First-principles data

1. V<sub>2</sub>Mo<sub>3</sub>Zn<sub>8</sub>Al<sub>7</sub> in I4/mmm, no. 139: r²SCAN net magnetic moment μ 0.00 μB per atom
2. MgNbO<sub>3</sub> in P-1, no. 2: HSE calculated smallest valence-to-conduction band separation at the same k-point 1.88 eV
3. ThRh<sub>2</sub>Si in Cmcm, no. 63: r²SCAN formation energy from the elements -1.13 eV atom⁻¹
4. PbSO<sub>4</sub> in I-42m, no. 121: r2SCANh calculated band-gap energy 5.65 eV
5. V<sub>2</sub>O<sub>2</sub>(OH)<sub>3</sub> in Cm, no. 8: r2SCAN+rVV10 formation energy from the elements -1.98 eV atom⁻¹
6. BaAuBO<sub>3</sub> in C2/c, no. 15: r²SCAN ρ 6.59 g cm⁻³, cohesive energy of the solid 5.57 eV atom⁻¹
7. K<sub>2</sub>PbO<sub>2</sub> in Cm, no. 8: r²SCAN formation energy from the elements -1.35 eV atom⁻¹
8. CaFe<sub>2</sub>O<sub>4</sub> in R3m, no. 160: r2SCAN+U ρ 4.23 g cm⁻³; vs lab value: CaFe2O4 (Pnma): density = 4.68 g/cm³
9. ordered LiBr<sub>0.5</sub>Cl<sub>1.5</sub> in R-3m, no. 166: r²SCAN formation energy from the elements -1.38 eV atom⁻¹
10. MgSiO<sub>3</sub> in Pnma, no. 62: GGA-PBE net magnetic moment μ 0.00 μB per atom
11. FeI<sub>3</sub> in R-3c, no. 167: r2SCAN+U average volume per atom 34.4 Å³/atom
12. RbCd(NO2)3 in R3: r²SCAN average volume per atom 14.0 Å³/atom; vs lab value: volume = 14.11 Å³/atom (diffraction)
13. CaCd<sub>2</sub>Sb<sub>2</sub> in P-3m1, no. 164: HSE calculated smallest valence-to-conduction band separation at the same k-point 0.87 eV
14. CsZnScSe3 in Cmcm: r²SCAN average volume per atom 28.3 Å³/atom
15. LiFe<sub>2</sub>F<sub>6</sub> in P1, no. 1: r2SCAN+U formation energy from the elements -2.70 eV atom⁻¹
16. Co<sub>2</sub>Nb<sub>4</sub>O<sub>13</sub> in C2/m, no. 12: r2SCAN+U ρ 4.85 g cm⁻³, decomposition energy (negative if stable) 46 meV per atom